Calculated properties

compound  symmetry  case  method  result  experiment
double perovskite Ba2MgWO6  Fm-3m  at 10 GPa  PBEsol  lowest q = 0 optical phonon frequency ν_opt (minus sign if imaginary) 135.1 1/cm; lattice thermal conductivity (κ_xx + κ_yy + κ_zz)/3 at 300 K 9.293 W/(m·K); mean κ_lat of the monoisotopic crystal at T = 300 K 9.442 W/(m·K)  -
TaNbMo2  Cmm2  -  PBEsol  lowest q = 0 optical phonon frequency ν_opt (minus sign if imaginary) 97.37 1/cm; λ_ep 0.336; electronic mean free path ℓ at 300 K 11.62 nm  -
beta-lithium nitride  -  -  PBEsol  lowest q = 0 optical phonon frequency ν_opt (minus sign if imaginary) 231.2 1/cm  -
fluorite-type purple gold  -  -  EAM (force field)  lowest q = 0 optical phonon frequency ν_opt (minus sign if imaginary) 166.5 1/cm  -
RuZr2B  #194  -  PBEsol  lowest q = 0 optical phonon frequency ν_opt (minus sign if imaginary) 69.01 1/cm; e-ph resistivity at 300 K (I ∥ ab) 62.25 μΩ cm; c-axis electron-phonon resistivity at 300 K 62.90 μΩ cm; λ_ep 1.201; electronic mean free path ℓ at 300 K 1.809 nm  -
hexagonal palladium monotelluride  -  -  r2SCAN  lowest q = 0 optical phonon frequency ν_opt (minus sign if imaginary) 74.11 1/cm; e-ph resistivity at 300 K (I ∥ ab) 31.96 μΩ cm; c-axis electron-phonon resistivity at 300 K 20.92 μΩ cm; λ_ep 0.744; electronic mean free path ℓ at 300 K 4.831 nm  resistivity = 61.7 μΩ cm (NiAs-type hexagonal, single crystal, 300 K, four-probe resistivity), electron–phonon coupling constant = 0.7 (polycrystal, by McMillan's formula, McMillan formula from Tc and a Debye temperature of 200 K)
Ga2Y  #191  -0.75% biaxial strain in the (11-20) plane  PBEsol  lowest q = 0 optical phonon frequency ν_opt (minus sign if imaginary) 37.42 1/cm  -
L10 ZnPt  -  at 5 GPa  optB88-vdW  lowest q = 0 optical phonon frequency ν_opt (minus sign if imaginary) 157.9 1/cm  -
θ-tantalum mononitride  -  +2.25% uniaxial strain along [1-100], other dimensions held  PET-OMat-S (machine-learned potential)  lowest q = 0 optical phonon frequency ν_opt (minus sign if imaginary) 472.6 1/cm  -
B1 zirconium mononitride  -  -1.5% biaxial strain in the (001) plane  PBEsol  lowest q = 0 optical phonon frequency ν_opt (minus sign if imaginary) 486.3 1/cm; e-ph resistivity at 300 K (I ∥ ab) 9.552 μΩ cm; c-axis electron-phonon resistivity at 300 K 11.89 μΩ cm; λ_ep 0.664; electronic mean free path ℓ at 300 K 6.596 nm  unstrained ZrN (Fm-3m): electron–phonon coupling constant = 0.67; unstrained ZrN (cubic (A1), Fm-3m): resistivity = 13.6 μΩ cm; unstrained ZrN (cubic, Fm-3m): resistivity = 20 μΩ cm (293 K)
Cu2AgRh  #156  -  r2SCAN  lowest q = 0 optical phonon frequency ν_opt (minus sign if imaginary) 58.55 1/cm  -
LiAlGeO4  I-4  -  PET-MAD-S 1.6 (machine-learned potential)  lowest q = 0 optical phonon frequency ν_opt (minus sign if imaginary) 227.1 1/cm; lattice thermal conductivity (κ_xx + κ_yy + κ_zz)/3 at 300 K 12.01 W/(m·K); κ_L perpendicular to c at 300 K 9.726 W/(m·K); c-axis phonon thermal conductivity κ_ph at T = 300 K 16.58 W/(m·K); mean κ_lat of the monoisotopic crystal at T = 300 K 12.28 W/(m·K)  -